Calculated properties

At the LDA level, cubic ZrIr4In [F-43m] shows a unit cell dimension a of 7.293 Å, a theoretical density of 16.69 g/cc and a mean NN distance of 2.720 Å.

At the GGA-PBEsol level, chalcopyrite CGSe (-1% uniaxial strain along [001]) shows a unit cell dimension a of 5.590 Å, a lattice constant c of 10.97 Å, a theoretical density of 5.644 g/cc, a mean NN distance of 2.393 Å, a shortest center-to-vertex distance in the Ga coordination polyhedron of 2.431 Å and a maximum first-shell Ga–neighbour separation r_max of 2.431 Å. In the lab, unstrained CuGaSe2 (I-42d) shows a = 5.596, c = 11.004 Å (298 K, X-ray diffraction). In the lab, unstrained CuGaSe2 (chalcopyrite, I-42d) shows a density of 5.45 g/cm³.

According to r²SCAN, monoclinic TaVNb2O10 [Cm] has a unit cell dimension a of 7.659 Å, a lattice parameter b of 7.490 Å, a lattice constant c of 6.703 Å, a theoretical density of 5.161 g/cc, a mean NN distance of 1.844 Å and an angle between the a and c axes of the conventional cell of 104.8 °.

At the GGA-PBE level, monoclinic Ga2AlBAs4 [Pm] (-0.75% uniaxial strain along [100]) shows a unit cell dimension a of 5.524 Å, a lattice parameter b of 3.889 Å, a lattice constant c of 7.831 Å, a theoretical density of 4.707 g/cc, a mean NN distance of 2.297 Å and a shortest center-to-vertex distance in the Al coordination polyhedron of 2.439 Å.